First-principles data

Formula	Symmetry	Case	Method	Energy of formation [eV/atom]	experiment
rocksalt-derived Mg$_2$NbN$_3$	C2/m, No. 12	-	r²SCAN	-1.24	-
rhombohedral Ba$_{16}$FeGe$_{15}$Si$_{16}$	R3, No. 146	-	r²SCANh	-0.48	-
orthorhombic Zr$_2$TaC$_2$	Pmmm, No. 47	-	r²SCAN	-0.70	-
Cd2SeS	P3m1	-	r²SCAN	-0.78	-
double perovskite NaGdMgWO$_6$	-	-	r²SCAN	-2.89	-
monoclinic K$_5$Bi$_4$	C2/m, No. 12	-	r²SCAN+rVV10	-0.48	-
monoclinic Ca$_2$NiTeO$_6$	P2$_1$/c, No. 14	-	r²SCAN	-2.15	-
tetragonal V$_7$Si	I4/mmm, No. 139	-	r²SCAN	-0.20	-
SrCa7V8O16	C2	-	r²SCAN	-2.69	-
rock-salt NbC	Fm-3m	-	r²SCAN	-0.64	formation enthalpy -33.6 kcal/mol (NaCl type, 298 K)
monoclinic LiNd$_2$RuO$_6$	P2$_1$/c, No. 14	-	r²SCAN	-2.67	-
Heusler Ni2TiGa	Fm-3m	-	GGA-PBEsol	-0.58	formation enthalpy -170 kJ/mol (298 K, direct reaction calorimetry)
hexagonal Ti$_6$Si$_2$B	P-62m, No. 189	-	r²SCAN	-0.70	-
LaNi2P2	I4/mmm	-	GGA-PBEsol	-1.08	-
tetragonal La$_9$Rh$_{20}$Si$_{20}$	P4/m, No. 83	no spin	r²SCAN	-1.07	-
Rb24HgCd7I40	I-4m2	-	HSEsol	-1.31	-
orthorhombic Cu$_2$SnTe$_2$S	Imm2, No. 44	-	r²SCAN+rVV10	-0.22	-
cubic InCr$_4$S$_8$	F-43m, No. 216	-	r²SCAN	-0.93	-
monoclinic Ti$_4$Cu$_2$In$_5$	P2/m, No. 10	-	r²SCAN	-0.20	-
TcFe12	R-3	-	r²SCAN	0.02	-
orthorhombic CoTeO$_3$	Pnma, No. 62	-	HSE	-1.16	-
monoclinic CrFeAs$_4$	P2/m, No. 10	-	r²SCAN	-0.18	-
tetragonal SrTi$_3$N	P4/mmm, No. 123	-	r²SCAN	-0.04	-
monoclinic Fe$_4$Rh$_3$	C2/m, No. 12	-	r²SCAN	-0.12	-